{"formula": "magnesium cadmium tin sulfide (Mg4CdSnS6)", "sg": "P2/m", "xc": "BLYP", "directionally averaged hole effective mass (harmonic mean) [mₑ]": 0.637}
{"formula": "palladium copper silicide (PdCu2Si)", "sg": "P4/mmm", "xc": "DFT (PBEsol)", "heat of formation [eV per atom]": -0.3}
{"formula": "mercury tungsten oxide (HgWO4)", "sg": "I4_1/a", "xc": "SevenNet-l3i5 (machine-learned potential)", "remark": "without LO-TO splitting", "ω_max(Γ) [1/cm]": 821, "expt.": "HgWO4 (C2/c): highest zone-centre phonon 924 cm⁻¹ (powder, Raman scattering at ambient pressure)"}
{"formula": "FeCo9Pt2", "sg": "P3m1", "xc": "r2SCAN meta-GGA", "magnetic moment per atom [Bohr magnetons per atom]": 1.6}
{"formula": "TiZrSSe3", "sg": "Pm", "xc": "vdW-DF2", "DOS near EF (about ±0.2 eV) [states/eV per atom]": 0.104}
{"formula": "C14H12N2O4", "sg": "P-1", "xc": "SCAN0", "theoretical smallest valence-to-conduction band gap at the same k-point [eV]": 4.848}
{"formula": "Ag-Al compound Ag7Al", "sg": "Fm-3m", "xc": "PET-OMAD-S (machine-learned potential)", "Voigt–Reuss–Hill shear modulus [GPa]": 38.27, "Young's modulus E in the Hill approximation [GPa]": 103.2, "C11 [GPa]": 145.4, "C12 [GPa]": 96.80, "C44 [GPa]": 51.91, "Poisson's ratio (Voigt–Reuss–Hill average)": 0.348}
{"formula": "scandium cobalt gallium germanide (Sc3CoGa3Ge2)", "sg": "P-62m", "xc": "r2SCAN meta-GGA", "DOS near EF (about ±0.2 eV) [states/eV per atom]": 0.284, "Voigt–Reuss–Hill shear modulus [GPa]": 76.34, "Young's modulus E in the Hill approximation [GPa]": 184.9, "C11 [GPa]": 189.2, "C12 [GPa]": 58.83, "C13 [GPa]": 64.57}
{"formula": "Cu2MoSe4", "sg": "Ama2", "xc": "r²SCAN+rVV10", "DOS near EF (about ±0.4 eV) [states/eV per atom]": 0.483, "energy relative to the I-42m ordering [meV atom⁻¹]": 217.4}
{"formula": "MgCdHg2Se4", "sg": "P-1", "case": "+2.4% biaxial strain in the (010) plane", "xc": "PET-MAD-S 1.6 (machine-learned potential)", "volume [Å³/atom]": 28}
{"formula": "Y4In3BN8", "sg": "P3m1", "xc": "LAK", "directionally averaged hole effective mass (harmonic mean) [mₑ]": 4.701}
{"formula": "HfTi3O8", "sg": "Immm", "case": "+1.6% uniaxial strain along [100], other dimensions held", "xc": "PET-MAD-S 1.6 (machine-learned potential)", "energy relative to the unstrained structure [meV atom⁻¹]": 4.042, "uniaxial tensile stress (negative in compression) [GPa]": 7.323}